First-principles data

crystal & space group & case & functional & remark & result & measured \\
\hline
cubic double perovskite strontium chromium rhenium oxide & - & - & SevenNet-l3i5 (machine-learned potential) & - & V/N 12 Å^3/atom & - \\
Ba$_2$O$_6$TiZr & P4/mmm & under uniaxial strain of +2% in the [110] direction & rigid-ion Morse (force field) & - & strain energy 4.114 meV atom⁻¹; tension-positive uniaxial stress 4.724 GPa & - \\
α-zirconium & - & - & r²SCAN & - & density of states within about 0.2 eV of the Fermi energy 0.844 states/eV per atom; mean Fermi speed 3.418 10⁵ m/s; energy relative to the body-centred cubic (bcc) structure -117.2 meV atom⁻¹ & - \\
AuAg & P-6m2 & - & GGA-PBE & - & theoretical density 14.08 g/cm³; nearest-neighbor distance averaged over all atoms 2.927 Å; unit cell dimension a 2.927 Å; unit-cell edge length c 4.847 Å; smallest separation between any gold atom and another atom 2.927 Å & - \\
BiKNb$_2$O$_6$ & Pmm2 & - & MACE-MPA-0 (machine-learned potential) & - & V/N 14 Å^3/atom & - \\
HfO$_8$Ti$_2$V & Cm & (001) in-plane biaxial strain of -1.5% & GGA-PBE & - & unit cell dimension a 12.25 Å; length of lattice vector b 3.780 Å; unit-cell edge length c 6.743 Å; theoretical density 5.026 g/cm³; nearest-neighbor distance averaged over all atoms 1.868 Å; shortest center-to-vertex distance in the Hf coordination polyhedron 1.968 Å & - \\
MnRh3Pd3P4 & Amm2 & - & GGA-PBE & - & unit cell dimension a 3.484 Å; length of lattice vector b 7.214 Å; unit-cell edge length c 12.49 Å & - \\
BST 50/50 & Fm$\bar{3}$m & under uniaxial strain of -1.5% in the [111] direction & CHGNet 0.3.0 (machine-learned potential) & - & V/N 13 Å^3/atom & - \\
red copper oxide & Pn$\bar{3}$m & (001) in-plane biaxial strain of +0.8% & RPBE & - & lowest Γ-point phonon frequency excluding acoustic modes (imaginary reported as negative) 51.04 cm⁻¹ & - \\
delta-niobium(III) nitride & - & - & r²SCAN & - & V/N 11 Å^3/atom & volume 10.50 Å³/atom (diffraction) \\
InN & P-6m2 & at 3 GPa & GGA-PBE & - & calculated E$_{gap}$ 0.0 eV & InN (P63mc) at ambient pressure: band gap 0.68 eV (300 K, direct) \\
Si$_5$Sn$_3$ & P$\bar{4}$3m & at 2 gigapascals & r²SCAN & doubtful & conduction-band effective mass 0.30 m_0 & - \\